{"compound": "MgZr3Ni8", "space_group": "R3m", "method": "DFT (r2SCAN)", "atomic volume [Å³/atom]": 13.5}
{"compound": "BaLaTe2", "space_group": "P63/mmc", "method": "r²SCAN+rVV10", "atomic volume [Å³/atom]": 37.7}
{"compound": "TlV2WO8", "space_group": "C2/m", "method": "r²SCAN+U", "atomic volume [Å³/atom]": 16.9}
{"compound": "Y3Pt5", "space_group": "Cmcm", "method": "DFT (r2SCAN)", "atomic volume [Å³/atom]": 19.7}
{"compound": "Y6RhAu5", "space_group": "Immm", "method": "DFT (r2SCAN)", "atomic volume [Å³/atom]": 22.6}
{"compound": "TlYCl4", "space_group": "C2/c", "method": "r²SCAN+rVV10", "atomic volume [Å³/atom]": 30.3}
{"compound": "Ba2MgZn3Ge4", "space_group": "P-4m2", "method": "DFT (r2SCAN)", "atomic volume [Å³/atom]": 22.3}
{"compound": "Sc8GeAs3Te4", "space_group": "R-3m", "method": "DFT (r2SCAN)", "atomic volume [Å³/atom]": 23.0}
{"compound": "Rb2KLaBr6", "space_group": "P21/c", "method": "r²SCAN+rVV10", "atomic volume [Å³/atom]": 38.3}
{"compound": "NH4AmHP3O10", "space_group": "P-1", "method": "r²SCAN+rVV10", "atomic volume [Å³/atom]": 10.7}
{"compound": "Sr3Er2UAs6", "space_group": "C2/m", "method": "r²SCAN+rVV10", "atomic volume [Å³/atom]": 26.7}
{"compound": "Mn2Pt5Ge", "space_group": "Pbam", "method": "DFT (r2SCAN)", "atomic volume [Å³/atom]": 14.9}
{"compound": "C15H12ClN3O4", "space_group": "Cc", "method": "r²SCAN+rVV10", "atomic volume [Å³/atom]": 9.8}
{"compound": "Sr3Pt3Al", "space_group": "Cmcm", "method": "DFT (r2SCAN)", "atomic volume [Å³/atom]": 24.8}
{"compound": "K3NdP2S8", "space_group": "P21/c", "method": "r²SCAN+rVV10", "atomic volume [Å³/atom]": 25.7, "lab value": "volume = 26.24 Å³/atom (220 K, diffraction)"}
{"compound": "Sr2PdScO6", "space_group": "P21/c", "method": "DFT (r2SCAN)", "atomic volume [Å³/atom]": 12.7}
{"compound": "Tl3NpSn2S6", "space_group": "C2/m", "method": "r²SCAN+rVV10", "atomic volume [Å³/atom]": 26.1}
{"compound": "MnNi9Ga2", "space_group": "P4/mmm", "method": "DFT (r2SCAN)", "atomic volume [Å³/atom]": 11.1}
{"compound": "AuGaCr4S8", "space_group": "F-43m", "method": "DFT (r2SCAN)", "atomic volume [Å³/atom]": 18.2}
{"compound": "KNa2PuO5", "space_group": "Immm", "method": "DFT (r2SCAN)", "atomic volume [Å³/atom]": 15.3}
{"compound": "Ba3Sr9Al4O16F4", "space_group": "P422", "method": "DFT (r2SCAN)", "atomic volume [Å³/atom]": 14.7}
{"compound": "Bi2CuMnO6", "space_group": "C2", "method": "r²SCAN+U", "atomic volume [Å³/atom]": 12.0}
{"compound": "La2Fe2Ge2N", "space_group": "C2/m", "method": "DFT (r2SCAN)", "atomic volume [Å³/atom]": 19.0}
{"compound": "HfAgIn", "space_group": "Pmmn", "method": "DFT (r2SCAN)", "atomic volume [Å³/atom]": 20.4}
{"compound": "CsTcBr6", "space_group": "C2/m", "method": "r²SCAN+rVV10", "atomic volume [Å³/atom]": 34.1}
{"compound": "NbRhCu", "space_group": "I4mm", "method": "DFT (r2SCAN)", "atomic volume [Å³/atom]": 14.6}
{"compound": "HfTiNi2Cu2Ga2", "space_group": "P-4m2", "method": "DFT (r2SCAN)", "atomic volume [Å³/atom]": 13.4}
{"compound": "Rb3LaSc2Te6", "space_group": "C2/m", "method": "r²SCAN+rVV10", "atomic volume [Å³/atom]": 35.9}
{"compound": "Sc4SbPTe2", "space_group": "P2/m", "method": "DFT (r2SCAN)", "atomic volume [Å³/atom]": 23.8}
{"compound": "FrK2TaPo4", "space_group": "I-42m", "method": "r²SCAN+rVV10", "atomic volume [Å³/atom]": 43.9}
{"compound": "Sr5Al2Bi6", "space_group": "Pbam", "method": "r²SCAN+rVV10", "atomic volume [Å³/atom]": 34.4}
{"compound": "Rb2H2Cl3F", "space_group": "Fmm2", "method": "DFT (r2SCAN)", "atomic volume [Å³/atom]": 24.5}